Calculated properties

Compound & Space group & Case & Method & Result & measured \\
\hline
Rh3Te2 & Cmcm & - & DFT-PBEsol & cell parameter a 3.696 Å; cell parameter along the b axis 12.36 Å; unit-cell parameter c 7.713 Å; calculated density 10.63 g/cc; avg. NN distance r_NN 2.631 Å; minimum atomic pair distance r_min 2.612 Å & a = 3.697, b = 12.446, c = 7.694 Å (diffraction, on the paper's own axes) \\
SnGe & P4/nmm & B substituting for Ge, 1 in 16 & DFT-PBE & cell parameter a 3.457 Å; unit-cell parameter c 7.834 Å; doped-site bond distance d_avg, averaged over the 9 nearest neighbours 2.963 Å; relative change in mean atomic volume -2.185 % & - \\
CdZn4S4Te & Cm & - & DFT-PBE & cell parameter a 6.957 Å; cell parameter along the b axis 4.017 Å; unit-cell parameter c 16.67 Å & - \\
Na2Ti2Sb2O & I4/mmm & Mg substituting for Na, 25% Mg & DFT-PBEsol & cell parameter a 4.112 Å; unit-cell parameter c 16.02 Å; doped-site bond distance d_avg, averaged over the 6 nearest neighbours 2.945 Å; relative change in mean atomic volume -3.159 % & - \\
Ge2TiSnO6 & R3m & - & DFT-PBE & cell parameter a 5.656 Å; unit-cell parameter c 14.47 Å & - \\
Ga4Al3As7 & P1 & Si substituting for As (Si_As) (site 6 of 7), 1 out of 14 & DFT (LDA) & cell parameter a 3.955 Å; cell parameter along the b axis 6.913 Å; unit-cell parameter c 12.02 Å; doped-site bond distance d_avg, averaged over the 4 nearest neighbours 2.413 Å; relative change in mean atomic volume 0.069 % & - \\
AuInSn2 & P4mm & Ag substituting for Au (Ag_Au), x_Ag = 25% & DFT-PBEsol & cell parameter a 3.343 Å; unit-cell parameter c 8.322 Å; doped-site bond distance d_avg, averaged over the 8 nearest neighbours 2.989 Å; relative change in mean atomic volume -0.143 % & - \\
Cu2GaAlSe4 & I-4 & Hg substituting for Cu (Hg_Cu) (site 2 of 2), 1 out of 8 & DFT-PBE & cell parameter a 5.730 Å; unit-cell parameter c 11.31 Å; doped-site bond distance d_avg, averaged over the 4 nearest neighbours 2.696 Å; relative change in mean atomic volume 3.745 % & - \\
CsLaSi4 & C2221 & K substituting for Cs (K_Cs), x_K = 12.5% & DFT-PBEsol & cell parameter a 9.238 Å; cell parameter along the b axis 9.570 Å; unit-cell parameter c 6.433 Å; doped-site bond distance d_avg, averaged over the 20 nearest neighbours 3.679 Å; relative change in mean atomic volume -0.580 % & - \\
ordered AlP0.25As0.75 & Pmm2 & Pb substituting for Al (Pb_Al) (next to 4 As), x_Pb = 25% & DFT-r2SCAN & cell parameter a 4.042 Å; cell parameter along the b axis 8.285 Å; unit-cell parameter c 5.850 Å; doped-site bond distance d_avg, averaged over the 4 nearest neighbours 2.802 Å; relative change in mean atomic volume 10.13 % & - \\
CaNiH3 & Pm-3m & Pb substituting for Ca (Pb_Ca), 1 out of 8 & DFT-PBEsol & cell parameter a 3.494 Å; doped-site bond distance d_avg, averaged over the 12 nearest neighbours 2.594 Å; relative change in mean atomic volume 1.075 % & - \\
Ir2P & Fm-3m & - & DFT-PBE & cell parameter a 5.588 Å; calculated density 15.81 g/cc; avg. NN distance r_NN 2.420 Å; minimum atomic pair distance r_min 2.420 Å & a = 5.54 Å (cubic), density = 16.163 g/cm³ (x-ray) \\
NiO & R-3m & - & DFT-PBEsol & cell parameter a 2.923 Å; unit-cell parameter c 7.088 Å & a = 4.18 Å (NaCl type, rhombohedrally distorted) \\
C11b Cr2Al & I4/mmm & Sn substituting for Al, 1 in 9 & DFT-PBE & cell parameter a 2.969 Å; unit-cell parameter c 8.722 Å; doped-site bond distance d_avg, averaged over the 14 nearest neighbours 2.791 Å; relative change in mean atomic volume 1.617 % & - \\
K4ZnP2 & R-3m & Eu substituting for K (10-fold site), 1 in 16 & DFT-PBEsol & cell parameter a 5.566 Å; unit-cell parameter c 25.54 Å; doped-site bond distance d_avg, averaged over the 10 nearest neighbours 3.551 Å; relative change in mean atomic volume -1.826 % & - \\
GeSi3 & Amm2 & As substituting for Ge, under +0.75% of biaxial strain in the (11-20) plane, 1 in 8 & DFT-PBEsol & cell parameter a 12.88 Å; cell parameter along the b axis 3.852 Å; unit-cell parameter c 6.756 Å; doped-site bond distance d_avg, averaged over the 4 nearest neighbours 2.442 Å; relative change in mean atomic volume -0.217 % & - \\
GeSi5 & P3m1 & - & DFT-PBE & cell parameter a 3.887 Å; unit-cell parameter c 19.27 Å & - \\
alpha-WO3 & P4/ncc & vanadium substituting for W, x_V = 25% & DFT-PBE & cell parameter a 5.265 Å; unit-cell parameter c 8.030 Å; doped-site bond distance d_avg, averaged over the 5 nearest neighbours 1.821 Å & - \\
PbSnTe3 & R3m & - & DFT-PBE & cell parameter a 4.345 Å; unit-cell parameter c 30.73 Å; calculated density 7.028 g/cc; avg. NN distance r_NN 3.052 Å; minimum atomic pair distance r_min 3.022 Å & - \\
rocksalt InP & Fm-3m & Cd substituting for In (Cd_In), 1 out of 16 & DFT-PBEsol & cell parameter a 5.453 Å; doped-site bond distance d_avg, averaged over the 6 nearest neighbours 2.751 Å; relative change in mean atomic volume -0.228 % & - \\
Al3PAs2 & I-4m2 & - & DFT-r2SCAN & cell parameter a 3.966 Å; unit-cell parameter c 16.82 Å & - \\
Cd3HgS3Se & P3m1 & In substituting for Cd (site 3 of 3), 8.33% In & DFT-PBEsol & cell parameter a 4.197 Å; unit-cell parameter c 13.71 Å; doped-site bond distance d_avg, averaged over the 4 nearest neighbours 2.587 Å; relative change in mean atomic volume 1.226 % & - \\
MoO3 & Pm-3m & Ta substituting for Mo (Ta_Mo), 1 out of 8 & DFT-PBEsol & cell parameter a 3.805 Å; doped-site bond distance d_avg, averaged over the 6 nearest neighbours 1.952 Å; relative change in mean atomic volume 1.354 % & - \\
In2O3 & Pbcn & - & DFT-PBE & cell parameter a 8.086 Å; cell parameter along the b axis 5.593 Å; unit-cell parameter c 5.685 Å; calculated density 7.172 g/cc; avg. NN distance r_NN 2.171 Å; mean interatomic distance between indium and its 6 nearest neighbouring atoms 2.227 Å & a = 7.929, b = 5.482, c = 5.59 Å (powder, on the paper's own axes); In2O3 (cubic, Ia-3): density = 7.18 g/cm³ (298 K) \\